DFT results

When NSnY₂ [R3̄m, rhombohedral] is calculated with DFT (r2SCAN), the volume per atom is 20.8 Å^3/atom.
When Au₂CoIrLa₈ [P2/m, monoclinic] is calculated with DFT (r2SCAN), the volume per atom is 31.7 Å^3/atom.
We ran r2SCAN+rVV10 on Ce₂Cs₃S₆Sc [C2/m, monoclinic] and found that its volume per atom is 29.5 Å^3/atom.
We ran DFT (r2SCAN) on AgZn₂Zr [Fm3̄m, cubic] and found that its volume per atom is 16.6 Å^3/atom.
When AgAuBaSiTe₄ [C2, monoclinic] is calculated with r2SCAN+rVV10, the volume per atom is 32.0 Å^3/atom.
We ran DFT (r2SCAN) on Ge₃Pt₄SbSr₂ [P4̄m2, tetragonal] and found that its volume per atom is 20.6 Å^3/atom.
We ran DFT (r2SCAN) on B₄CaNi₄ [P4₂/n, tetragonal] and found that its volume per atom is 10.4 Å^3/atom.
We ran r2SCAN+rVV10 on AsHHgSi [P3m1, trigonal] and found that its volume per atom is 22.4 Å^3/atom.
We ran DFT (r2SCAN) on Cu₂Sn₇Sr₃ [Cmmm, orthorhombic] and found that its volume per atom is 26.6 Å^3/atom.
When AgO₈V₃ [C2/m, monoclinic] is calculated with DFT (r2SCAN), the volume per atom is 13.9 Å^3/atom.
When LaCmV2O8 [I-4m2] is calculated with DFT (r2SCAN), the volume per atom is 14.7 Å^3/atom.
We ran r2SCAN+rVV10 on K₃S₂Te [P6̄2m, hexagonal] and found that its volume per atom is 34.2 Å^3/atom.
We ran DFT (r2SCAN) on Zr4TiZn [P4/mmm] and found that its volume per atom is 20.9 Å^3/atom.
When Co₂IrRuTa₂Zn₂ [P4̄m2, tetragonal] is calculated with DFT (r2SCAN), the volume per atom is 13.9 Å^3/atom.
We ran DFT (r2SCAN) on AgLaPdSi₂ [I4̄m2, tetragonal] and found that its volume per atom is 19.0 Å^3/atom.
When Al₄Ga₄Zn [I4/mmm, tetragonal] is calculated with DFT (r2SCAN), the volume per atom is 16.3 Å^3/atom.
When CuMgSb [P6₃/mmc, hexagonal] is calculated with DFT (r2SCAN), the volume per atom is 20.4 Å^3/atom. When CuMgSb (F-43m) is measured, the volume is 19.55 Å³/atom (diffraction).
We ran r2SCAN+rVV10 on C₁₉H₁₅BrO₃ [P1̄, triclinic] and found that its volume per atom is 9.9 Å^3/atom.
We ran DFT (r2SCAN) on CFe₂P₂Sc₂ [C2/m, monoclinic] and found that its volume per atom is 13.1 Å^3/atom.
We ran DFT (r2SCAN) on CsF₆Tl₃ [P2₁/c, monoclinic] and found that its volume per atom is 21.6 Å^3/atom.
We ran DFT (r2SCAN) on Yb6Cu23 [Fm-3m] and found that its volume per atom is 14.9 Å^3/atom.
We ran DFT (r2SCAN) on Na6Mg2(CO3)4(SO4) [Fd-3] and found that its volume per atom is 11.4 Å^3/atom. Experimentally, it has a volume of 11.59 Å³/atom (298 K, diffraction).
When Ag₄O₄Si [P4₂/n, tetragonal] is calculated with DFT (r2SCAN), the volume per atom is 14.5 Å^3/atom. As measured, it has a volume of 14.75 Å³/atom (diffraction).
When BrCs₂HO [P2₁/m, monoclinic] is calculated with r2SCAN+rVV10, the volume per atom is 29.6 Å^3/atom.
We ran DFT (r2SCAN) on Fe₂Ni₅Pt₂ [C2/m, monoclinic] and found that its volume per atom is 12.1 Å^3/atom.
When PdRh₅Sn₃ [P6₃/mcm, hexagonal] is calculated with DFT (r2SCAN), the volume per atom is 16.0 Å^3/atom.
When Na₃Pa₂PuTe₆ [C2/m, monoclinic] is calculated with r2SCAN+rVV10, the volume per atom is 31.7 Å^3/atom.
We ran DFT (r2SCAN) on O₂SmTbTe [I4mm, tetragonal] and found that its volume per atom is 19.9 Å^3/atom.
We ran r2SCAN+U on O₉V₄Zn₂ [P1̄, triclinic] and found that its volume per atom is 10.1 Å^3/atom.
We ran DFT (r2SCAN) on BiMgO₄Zn [Imma, orthorhombic] and found that its volume per atom is 12.7 Å^3/atom.
We ran r2SCAN+U on MoO₈P₂Pb [C2/c, monoclinic] and found that its volume per atom is 13.6 Å^3/atom. In experiments on it, the volume is 13.36 Å³/atom (diffraction).
When CeCoF₈Li₂ [Cmmm, orthorhombic] is calculated with r2SCAN+U, the volume per atom is 12.4 Å^3/atom.